Calculated properties

monoclinic BaSnS<sub>2</sub> in P2<sub>1</sub>/c, no. 14, (010) face, 6.0 Å thick; DFT-PBEsol; ionization potential 3.95 eV
PdZnAl4 in I422, (100) surface, 9.3 Å film; DFT-PBE (remark: doubtful); density of states within about 0.2 eV of the Fermi level 0.346 states/eV per atom
rhombohedral K<sub>4</sub>PtNi in R-3m, no. 166, (11-20) face, 8.0 Å thick; DFT-PBEsol (remark: doubtful); work function 2.23 eV
trigonal BiSbTe<sub>2</sub> in P3m1, no. 156, indium on the antimony site (In<sub>Sb</sub>) (site 3 of 3), 1 out of 9; PBE+D3(BJ) (remark: doubtful); substitution energy 0.45 eV
spinel MgSc<sub>2</sub>S<sub>4</sub>; DFT (r2SCAN); hole mass (harmonic mean over directions) 0.595 m_e
GeSiO4 in I41md, (110) surface, 6.5 Å film; HSE06@PBE; calculated band gap 4.84 eV
Cs2ZrBr3I3 in R3m, neutral Cs vacancy (site 2 of 2), 36-atom cell; PBE0 (remark: doubtful: the k-mesh, or the interpolation on it, may be too coarse); calculated widest gap near the Fermi level 2.798 eV
SnGe3Si8 in P1, neutral Si vacancy (site 5 of 8), 24-atom cell; DFT (r2SCAN); calculated gap between filled and empty levels 0.000 eV
tetragonal RhO<sub>2</sub> in P4<sub>2</sub>/mnm, no. 136, (110) face, 6.3 Å thick; optB88-vdW; surface energy 1.53 J/m²
monoclinic Al<sub>3</sub>GaAs<sub>2</sub>Sb<sub>2</sub> in Pm, no. 6; DFT (r2SCAN); hole mass (harmonic mean over directions) 0.204 m_e; energy of mixing from Ga2AsSb and Al2AsSb in the R3m structure 2.569 meV/atom
SnGeTi2O8 in No. 47; MACE-MPA-0 (machine-learned potential); bulk modulus 194 GPa
cubic AlN in Fm-3m, no. 225; DFT (r2SCAN); volume 8.2 Å³ per atom [experiment: AlN (P63mc): volume 10.43 Å³/atom (diffraction)]
Heusler Ru2TiSn in Fm-3m, (110) surface, 8.8 Å film; DFT (r2SCAN) (remark: doubtful); density of states within about 0.2 eV of the Fermi level 0.499 states/eV per atom
NaSnP in P63mc, Bi substituting for Sn, 1 in 8; DFT (r2SCAN); lattice constant a 3.935 Å; lattice constant c 11.64 Å; mean distance from the doped site to its 3 nearest neighbours 2.677 Å; change in volume per atom 1.677 %
α-cristobalite SiO<sub>2</sub> in P4<sub>1</sub>2<sub>1</sub>2, no. 92, (001) face, 7.1 Å thick; HSEsol; calculated smallest direct gap 5.250 eV [experiment: bulk SiO2 (P42/mnm): optical gap 8.75 eV (single crystal, 290 K, optical absorption threshold)]
Sc2PbSnO6 in R3, Mn substituting for Sc (site 1 of 2), 1 in 6; DFT-PBE; net spin moment of the cell 4 μB; largest spin moment on one atom 3.507 μB
AuSn2Sb2 in Aea2, (100) surface, 9.9 Å film; DFT-PBEsol; work function 4.24 eV
VGaC2 in P3m1, (11-20) surface plane, film 8.4 angstroms in thickness; DFT-PBEsol; surface energy 1.48 J/m²
orthorhombic HfSnO<sub>4</sub> in Cmmm, no. 65, (010) face, 13.6 Å thick; DFT-PBE; ionization potential 7.53 eV
In2Ga3P5 in Cm, (010) surface, 4.0 Å film; DFT-PBE; ionization potential 5.51 eV
PdSeO3 in P21/m, sheet, 1 layer; optB88-vdW; mean electron effective mass 1.93 electron masses
SbInSeTe2 in R3m, sheet, 2 layers; MACE-MPA-0+D3(BJ) (machine-learned potential); cleavage energy 0.47 J/m²
BiSbSeTe2 in P2/m; hybrid DFT (HSE06); calculated smallest direct gap 0.546 eV
monoclinic HfSn<sub>2</sub>S<sub>6</sub> in C2/m, no. 12; PBE+D3(BJ); hole mass (harmonic mean over directions) 0.546 m_e